Computed values

We ran Tersoff (force field) on zincblende SiGe (F-43m, cubic) (+3.6% (110) biaxial strain) and found that its E(ε) − E(0) is 30.37 meV/atom and its average in-plane stress (tensile positive) is 5.994 GPa.

When TaVO5 (I4mm, tetragonal) (under 20 GPa) is calculated with GGA-PBEsol, the volume per atom is 13 Å^3/atom. When TaVO5 (Pnma) at ambient pressure is measured, the volume is 16.19 Å³/atom (diffraction).

We ran GGA-PBEsol on GaInN2 (Cm) and found that its mass density is 7.922 g/cm^3, its nearest-neighbor distance averaged over all atoms is 2.118 Å, its length of lattice vector a is 16.39 Å, its cell length b is 3.136 Å, its c-axis lattice parameter is 5.516 Å and its cell angle beta (conventional cell) is 109.4 °.

We ran WC on Ti3NiSi4 (Pm, monoclinic) and found that its electronic DOS in a window of about ±0.2 eV centered on the Fermi energy is 0.488 states/eV per atom.

When cubic double perovskite Sr2GaSbO6 (ε_biax = +2% in the (110) plane, all other strains zero) is calculated with GGA-PBEsol, the nearest-neighbor distance averaged over all atoms is 2.150 Å, the shortest O–neighbor distance in the first coordination shell is 1.985 Å and the longest O bond length in the first coordination shell is 2.018 Å.

We ran GGA-PBEsol on Cu2CdSnO4 (P-3m1, trigonal) (+1% (10-10) biaxial strain) and found that its DOS spin polarization near E_F is -35.60 %, its max. atomic spin moment m_s is 0.178 μ_B and its average in-plane stress (tensile positive) is 1.901 GPa.

We ran GGA-PBE on Zn8S7Se (P3m1, trigonal) (-1.5% (0001) biaxial strain) and found that its length of lattice vector a is 3.813 Å, its c-axis lattice parameter is 25.55 Å, its mass density is 4.266 g/cm^3, its nearest-neighbor distance averaged over all atoms is 2.348 Å, its shortest Zn–neighbor distance in the first coordination shell is 2.340 Å and its longest Zn bond length in the first coordination shell is 2.467 Å.

When Al3NPAs (Imm2, orthorhombic) is calculated with PET-MAD-S 1.6 (machine-learned potential), the enthalpy of formation is -0.7 eV per atom.

When a freestanding sheet of cobalt(II) chloride (uniaxial strain ε_xx = -1.5%, x ∥ shortest lattice vector) is calculated with GGA-PBEsol, the nearest-neighbor distance averaged over all atoms is 2.377 Å, the z_max − z_min of the atomic positions is 2.671 Å, the shortest Co–neighbor distance in the first coordination shell is 2.377 Å, the longest Co bond length in the first coordination shell is 2.394 Å and the lateral strain ε_lat (in-plane) is 1.187 %.

We ran MACE-MPA-0 (machine-learned potential) on Co4Ti3Al (Im-3m, cubic) (remark: without LO-TO splitting) and found that its highest-frequency Γ mode without LO–TO splitting is 333 cm^-1.

We ran GGA-PBEsol on WRe2O9 (P4/mmm) and found that its enthalpy of formation is -1.8 eV per atom.

When w-boron nitride (-0.8% (10-10) biaxial strain) is calculated with non-SCC DFTB (tight binding), the calculated smallest direct gap is 8.771 eV. Experiment gives BN (hexagonal (h-BN), P63/mmc) a smallest direct gap of 6.4 eV (film, 300 K, photocurrent spectroscopy).